Benchmark for YbOs2Al10 (Cmcm)

Volume: calculated: DFT-r2SCAN 16.12 Å³/atom | expt.: 16.24 Å³/atom (293 K, diffraction)